Calculated properties

Q: What does r2SCAN give for GeRuO₄ in P-42₁m?
A: The formation energy is -1.50 eV per atom.

Q: What does r2SCAN give for the (0001) face of Co₃Si₅ in R-3m (NM calculation)?
A: The surface energy is 1.73 J/m².

Task: estimate the r²SCAN+rVV10 result for Cs3RbCaCr3I12 in R-3.
Answer: volume 39.3 Å³ per atom

Task: estimate the r²SCAN+DMFT at 600 K with a fixed double counting result for Ti4MnBi2 in I4/mcm (double counting: fixed, bands: r2scan, kelvin: 600).
Answer: magnetic ions' share of the states at the poorer edge of the gap by DMFT, taken as 0 if there is no gap or a wide band sets it 0.00 %

Q: What does r2SCAN give for AlHfBO₅ in C2/m?
A: The volume is 9.6 Å³ per atom.

Q: What does r2SCAN give for AlCr2TiN4 in P4/mmm?
A: The net magnetic moment is 0.00 μB per atom.

Q: What does r2SCAN give for ordered Mg₀.₅Zn₀.₅MnGe in P4mm?
A: The net magnetic moment is 0.00 μB per atom.

Q: What does r²SCAN+rVV10 give for chalcopyrite MnSnAs₂?
A: The volume is 26.0 Å³ per atom.

Q: What does r2SCAN give for the (11-1) face of Pb₂ScRuO₆ in C2/m?
A: The surface energy is 0.85 J/m².

Q: What does r2SCAN give for Pd₂CoGe in I4/mmm?
A: The net magnetic moment is 0.00 μB per atom.

Task: estimate the r2SCAN result for Be₉BO₉N in Cm.
Answer: volume 6.8 Å³ per atom

Q: What does a learned potential, on a structure that the potential relaxed and DFT didn't give for H₂B₄O₇ in P2₁?
A: The volume by a learned potential, on a structure that it relaxed and DFT didn't is 7.43 Å³ per atom, the formation energy by a learned potential, on a structure that it relaxed and DFT didn't is -2.315 eV per atom and the energy above rivals by a learned potential, on a structure that it relaxed and DFT didn't is 25 meV per atom.
As measured, H2B4O7 (phase not stated) has a formation enthalpy of -676.5 kcal/mol (298 K).

Q: What does r2SCAN give for CuSc₃O₆ in C2/m?
A: The net magnetic moment is 0.00 μB per atom.

Q: What does PBEsol+DMFT at 600 K, paramagnetic give for SrV4O10 in P-1?
A: The largest instantaneous local moment along one axis by DMFT is 1.60 μB, the paramagnet's largest lasting local moment along one axis by DMFT is 0.94 μB and the gap of the paramagnet by DMFT is 0.7 eV.

Q: What does r2SCAN give for Mn2BiSb in Pmmn?
A: The volume is 23.0 Å³ per atom.

Task: estimate the r²SCAN+rVV10 result for Ge₂TeS₆ in P2₁.
Answer: volume 24.4 Å³ per atom

Task: estimate the r2SCAN result for Y₂NiSnSe₆ in P2₁/c.
Answer: largest atomic moment 1.37 μB, magnetisation 0.00 T and lead of parallel spins over the best other order -14 meV per magnetic atom

Task: estimate the r2SCAN result for LaTi4Pd2 in I41/amd.
Answer: formation energy -0.40 eV per atom

Task: estimate the r²SCAN+rVV10 result for Ge₂BN₃Cl₂ in P321 (NM calculation).
Answer: formation energy -0.78 eV per atom

Task: estimate the r²SCAN+U result for YTi15O24 in R-3.
Answer: bulk modulus 189 GPa

Task: estimate the r2SCAN result for SrScZrN₃ in Imm2.
Answer: formation energy -1.73 eV per atom

Q: What does r²SCAN+rVV10 give for Fe₅AsN₄ in P1?
A: The largest atomic moment is 3.15 μB, the magnetisation is 0.00 T and the size of the spin polarisation at Fermi level is 0.00 %.

Q: What does r²SCAN+rVV10 give for W₃RhP₂ in I-4m2?
A: The formation energy is -0.39 eV per atom.

Q: What does r2SCAN give for GaNbO₃ in C2/m?
A: The formation energy is -2.29 eV per atom.

Task: estimate the HSE06 fit to orders result for ReSi₂O₆ in P-31m (transition: Néel).
Answer: Curie-Weiss temperature by the fit to orders in HSE06 -132 K

Q: What does r2SCAN give for CaC2 in P2?
A: The bulk modulus is 47 GPa.
Experiment gives CaC2 (CaC2-I, tetragonal, I4/mmm) a bulk modulus of 62 GPa (powder, in situ high-pressure XRD).

Task: estimate the r2SCAN result for Hf3O4H4 in P21/m.
Answer: formation energy -2.22 eV per atom

Task: estimate the r2SCAN result for BiAlO₃ in Pna2₁ (NM calculation).
Answer: density 6.28 g/cm³ and cohesive energy 5.08 eV/atom
Experimentally, BiAlO3 (perovskite, R3c) has a density of 8.201 g/cm³ (from unit-cell volume).

Task: estimate the r2SCAN result for the (01-12) surface of Zr6MnRu3Zn2O2 in R-3m.
Answer: surface energy 1.99 J/m²

Q: What does r2SCAN give for the (2-1-11) face of MnCr₂VTe₆ in P-31c?
A: The surface energy is 0.53 J/m².

Q: What does r²SCAN+rVV10 give for Ta2S5 in C2/c?
A: The formation energy is -0.91 eV per atom.

Q: What does r2SCAN give for the (10-11) face of silver indium disulfide (AgInS₂) in R-3m?
A: The surface energy is 0.39 J/m².